Computed values

Crystal; Symmetry; Case; experimental value; Method; Remark; Calculated energy band gap [eV]
magnesium germanium nitride; No. 156; biaxial ε∥ = -0.8%, (0001) plane; MgGeN2 (Pna21): band gap 4.28 eV (film, optical transmittance); hybrid DFT (HSE06); -; 1.5
cubic boron nitride; -; -; band gap 6.4 eV (zincblende, 300 K); GW (G0W0@PBEsol); -; 6.1
BeTe; F-43m; at 4 GPa; BeTe (zinc blende, F-43m) at ambient pressure: band gap 2.8 eV (300 K, indirect, optical reflection); GW (G0W0@LDA); -; 2.6
HfSiC2; No. 160; at the lattice parameters of TiSiC2; -; PBE0; -; 2.7
Sc2AlN3; P-3m1; +3% biaxial strain in the (10-10) plane; -; GW (G0W0@PBEsol); -; 1.4
BiAuCa; No. 216; -; -; hybrid DFT (HSE06); -; 0.0
IrNb3; No. 223; -; band gap 0 eV (a metal, no gap); WC; -; 0.0
KTaO3; Pm-3m; -; band gap 3.62 eV (cubic perovskite, 286 K, second of two analyses of same data, Faraday effect); HSE06@PBE; -; 3.9
cristobalite-type boron orthophosphate; -; -; -; DFT (PBE); -; 7.4
γ-MoC; P-6m2; -; MoC (phase not stated): band gap 0 eV (a metal, no gap); DFT (PBEsol); -; 0.0
AlGaO3; No. 160; biaxial ε∥ = -1%, (0001) plane; AlGaO3 (alloy, R-3c): band gap 6.45 eV (film, XPS energy-loss onset); DFT (LDA); doubtful: it relaxed to a cell whose proportions differ from the given one's by over 8%; 2.9
purple gold; No. 225; at the lattice parameters of AuIn2; -; RPBE+D3; -; 0.0
zinc-blende cadmium(II) selenide; No. 216; -; band gap 1.7 eV (zincblende, 300 K); GW (G0W0@PBEsol); -; 1.2
NaCl-type sodium bromide; -; +2% axial strain in the [001] direction; unstrained NaBr (Fm-3m): band gap 7.7 eV (single crystal); GW (G0W0@LDA); -; 6.5
rock-salt LiBr; Fm-3m; -; band gap 7.6 eV (NaCl structure); DFT (LDA); -; 5.1
dibarium silicide; No. 62; -; -; HSEsol; doubtful: the step to a band edge, which was taken from another method's bands, may not hold here; 0.0
rhombohedral lanthanum aluminum oxide; -; P = 4 GPa; LaAlO3 (R-3c) at ambient pressure: band gap 5.6 eV (single crystal, optical measurement); HSE06@PBE; -; 5.9
hexagonal diamond Si; P63/mmc; +3% biaxial strain in the (0001) plane, other dimensions held; unstrained Si (4-layer polytype, P63/mmc): band gap 1.2 eV (optical transmission); HSE06@PBE; -; 1.0
zinc-blende ZnSe; F-43m; at 0.5 GPa; ZnSe (F-43m) at ambient pressure: band gap 2.7 eV (bulk); GLLB-SC; -; 2.4
zinc-blende boron monophosphide; -; -; band gap 2.1 eV (indirect); GW (G0W0@PBE); -; 1.9
Al3GaN4; No. 156; -; Al3GaN4 (alloy, P63mc): band gap 5.2 eV (film, doped, 295 K, photoluminescence); GW (G0W0@PBEsol); -; 4.8
bcc metallic lithium; -; biaxial ε∥ = -4.5%, (001) plane; unstrained Li (bcc, Im-3m): band gap 0 eV (a metal, no gap); DFT (PBEsol); -; 0.0
AlBNP; No. 156; -; -; GW (G0W0@PBE); -; 2.1
Li4SO; No. 123; -; -; HSE06@PBE; -; 3.8
GeC; R-3m; -1.2% uniaxial strain along [0001]; -; HSE06@PBE; -; 1.2
scheelite-type CaMoO4; I41/a; -; band gap 3.87 eV (powder, optical band gap); B3LYP; -; 5.1
tetragonal perovskite lead titanium oxide; -; P = 5 GPa; -; GW (G0W0@PBE); -; 3.3
zinc(II) oxide; -; +3.6% biaxial (0001) strain at constant perpendicular cell length; unstrained ZnO (adamantine, P63mc): band gap 3.3 eV (300 K); HSE06@PBE; -; 2.4
otavite (CdCO3); R-3c; -; -; HSE06@PBE; -; 4.7
SnTiMg2O6; No. 146; -; -; B3LYP; -; 5.1
zinc-blende GaAs; F-43m; -1% uniaxial strain along [110]; unstrained GaAs (F-43m): band gap 1.43 eV (bulk); PBE0@PBE; -; 1.9
Al4SbAs3; I-42m; -; -; r2SCAN+D3(BJ); -; 1.5